First-principles data

crystal & symmetry & system & functional & remark & result & observed \\
\hline
rock salt rubidium fluoride & No. 225 & - & DFT-PBEsol & doubtful & directionally averaged hole effective mass (harmonic mean) 3.189 mₑ & - \\
Pt4Pd & R-3m & +1.6% biaxial strain in the (0001) plane, other dimensions held & DFT-PBE & - & electronic DOS in a window of about ±0.2 eV centered on the Fermi energy 1.974 states/eV per atom; strain-induced change in total energy 12.19 meV per atom; average in-plane stress (σ_xx + σ_yy)/2 (tensile > 0) 7.340 GPa & - \\
AlN & Fm-3m & - & DFT (r2SCAN) & - & relative energy vs. the wurtzite polymorph 165.7 meV per atom & - \\
ReMoO6 & No. 123 & +2.4% (001) biaxial strain & DFT-PBE & - & electronic DOS in a window of about ±0.2 eV centered on the Fermi energy 0.168 states/eV per atom; strain-induced change in total energy 28.33 meV per atom; average in-plane stress (σ_xx + σ_yy)/2 (tensile > 0) 12.97 GPa & - \\
Mg2ScPO2 & No. 139 & - & SevenNet-l3i5 (machine-learned potential) & without LO-TO splitting & highest Γ-point phonon frequency 453 cm-1 & - \\
tetragonal copper cadmium germanium selenide & - & ε_biax = -3.6% in the (001) plane, all other strains zero & DFT-PBEsol & doubtful & average in-plane stress (σ_xx + σ_yy)/2 (tensile > 0) -6.194 GPa & - \\
copper (Cu) & - & under 1.5 GPa pressure & BLYP & - & electronic DOS in a window of about ±0.2 eV centered on the Fermi energy 0.292 states/eV per atom; average Fermi velocity 11.47 10⁵ m/s & - \\
magnesium metatitanate (MgTiO3) & No. 12 & - & hybrid DFT (HSE06) & - & computed bandgap 5.2 eV & MgTiO3 (geikielite, R-3): band gap = 3.7 eV \\
NiAl5 & No. 71 & under 1.5 GPa pressure & DFT-PBEsol & - & electronic DOS in a window of about ±0.4 eV centered on the Fermi energy 0.409 states/eV per atom & - \\
8H-zinc(II) sulfide & - & ε_biax = +1% in the (10-10) plane, all other strains zero & Stillinger-Weber (force field) & - & strain-induced change in total energy 1.919 meV per atom; average in-plane stress (σ_xx + σ_yy)/2 (tensile > 0) 1.514 GPa & - \\
Ta3Nb5N8 & No. 156 & -1.5% (0001) biaxial strain & PET-OMat-S (machine-learned potential) & - & cell volume per atom 11 Å^3/atom & - \\
MnFe7B4 & Cmm2 & - & DFT-PBEsol & - & electronic DOS in a window of about ±0.4 eV centered on the Fermi energy 0.933 states/eV per atom; spin polarisation near the Fermi level 1.97 %; maximum site-projected spin moment 1.721 μB & - \\
Ga2Al2GeO8 & C2/m & on the lattice of Ga2Al2SiO8 & HSE06@PBE & - & computed smallest direct gap 5.511 eV & - \\
SnWO5 & No. 6 & +4.5% [001]/[010] shear strain & HSE06@PBE & doubtful: the cells may differ in a second way, such as a distortion that only some of them made, so their differences needn't come from the stated change & computed smallest direct gap 2.999 eV & - \\
antimony(III) sulfide (Sb2S3) & No. 12 & -4.5% strain applied along the [100] axis & PBE+D3(BJ) & - & cell volume per atom 24 Å^3/atom & unstrained Sb2S3 (Pnma): volume = 24.37 Å³/atom (diffraction) \\
AuTlTe2 & No. 119 & - & DFT-PBEsol & - & lowest zone-center optical phonon frequency (negative if imaginary) 40.07 cm-1 & - \\
CuGaW2O8 & No. 3 & ε = -3.6% along [001], all other strain components zero & DFT (r2SCAN) & - & ⟨d_NN⟩ 1.863 angstrom; minimum first-shell coordination distance d_min of Cu 2.015 angstrom; longest Cu–X distance (X = first-shell neighbor) 2.210 angstrom & - \\
cobalt(II) metaphosphate (CoP2O6) & No. 136 & - & DFT-PBE & - & net magnetization 0.3 μB/atom & - \\
Hf2ZrNbSe8 & P-4m2 & - & DFT (LDA) & doubtful: it includes the strain energy of another functional's geometry & E_f -0.9 eV/atom & - \\
Nb3WSi2 & C2 & - & LAK & - & cell volume per atom 16 Å^3/atom & - \\
Zr6TiGeO16 & No. 5 & - & DFT-PBE & - & computed bandgap 3.5 eV & - \\
Hf2SnSiO8 & No. 119 & - & SevenNet-l3i5 (machine-learned potential) & - & lowest zone-center optical phonon frequency (negative if imaginary) 66.23 cm-1 & - \\
Sr2Ga3Al5 & No. 3 & under 4 GPa pressure & DFT-PBEsol & - & computed bandgap 0.0 eV & - \\
scandium orthotantalate (ScTaO4) & No. 36 & - & revTPSS & doubtful & directionally averaged hole effective mass (harmonic mean) 1.465 mₑ & - \\
trilithium bismuthide (Li3Bi) & No. 194 & -0.8% strain applied along the [0001] axis & DFT-PBE & - & directionally averaged hole effective mass (harmonic mean) 0.236 mₑ; strain-induced change in total energy 0.386 meV per atom; uniaxial normal stress (compression negative) -0.537 GPa & - \\
aluminium tantalate (AlTaO4) & No. 115 & under 4 GPa pressure & PET-OMat-S (machine-learned potential) & - & cell volume per atom 10 Å^3/atom & AlTaO4 (C2/m) at ambient pressure: volume = 11.73 Å³/atom (diffraction) \\
Cd2Hg2S2TeSe & Pm & +1.6% uniaxial strain along [001] & MACE-MPA-0+D3(BJ) (machine-learned potential) & - & cell volume per atom 29 Å^3/atom & - \\
TiWCo4 & No. 216 & - & DFT-PBEsol & - & E_f -0.2 eV/atom & - \\
CuBiO2 & No. 62 & - & DFT-PBEsol & - & calculated density 8.835 g/cm3; ⟨d_NN⟩ 2.070 angstrom; cell parameter a 5.300 angstrom; unit cell dimension b 3.556 angstrom; c 12.14 angstrom; mean first-shell distance at the O site 2.084 angstrom & - \\
zinc silicon nitride (ZnSiN2) & No. 156 & +0.75% (0001) biaxial strain & MACE-MPA-0 (machine-learned potential) & - & cell volume per atom 11 Å^3/atom & - \\
WSn3Se3Te5 & No. 156 & - & MACE-MPA-0 (machine-learned potential) & doubtful: it includes the strain energy of another functional's geometry & E_f 0.0 eV/atom & - \\
PbSi2N4 & No. 122 & - & DFT-PBEsol & - & computed bandgap 0.8 eV & - \\